Simulation summary

Formula	Symmetry	Theory	Volume [A^3/atom]	experiment
TaSc2Li5O8	C2	HSE	10	-
antimony oxysulfide (Sb2OS2)	P2_1/c	r²SCAN+D4	22	Sb2OS2 (P-1): volume 21.36 Å³/atom (diffraction)
dipotassium oxide (K2O)	P4_2/mnm	r²SCAN	26	K2O (Fm-3m): volume 22.22 Å³/atom (diffraction)
Ni2LaCaN2	P-4m2	r²SCAN	16	-